| formula | space group | case | lab value | theory | remark | result |
|---|---|---|---|---|---|---|
| Sn2ReMnNd2 | P-4m2 | - | - | DFT-PBEsol | - | density of states within about 0.2 eV of the Fermi energy 2.406 states/eV per atom; near-E_F spin polarization 67.02 %; largest local spin magnetic moment μ_spin 3.042 μ_B |
| Pb4Po3Te | Pm-3m | - | - | DFT (r2SCAN) | - | mean atomic volume 37 Å3/atom |
| LiMgRbTe2 | I-4m2 | - | - | hybrid DFT (HSE06) | - | calculated direct band gap 3.238 eV; reciprocal of the direction-averaged inverse hole effective mass 0.780 mₑ |
| Y3Si | Pm-3m | - | - | DFT-PBEsol | - | mean atomic volume 24 Å3/atom |
| 1T-NbSe2 | - | uniaxially strained by +1.2% along [11-20] | unstrained NbSe2 (P-6m2): volume = 22.24 Å³/atom (diffraction) | DFT (LDA) | - | mean atomic volume 20 Å3/atom |
| PtSeS | P2/m | P2/m configuration, 58% heteroatomic pairs | - | PET-MAD-S 1.6 (machine-learned potential) | doubtful: it includes the strain energy of another functional's geometry | total energy with respect to the P2/m configuration with 67% unlike-atom pairs 1.857 meV per atom |
| C12H10Cl2HgN2O4 | P-1 | ε_biax = -3% in the (001) plane | - | rVV10 | - | average electron effective mass 4.04 mₑ |
| Ag3Cr | I4/mmm | - | - | r²SCAN+rVV10 | - | mean atomic volume 17 Å3/atom |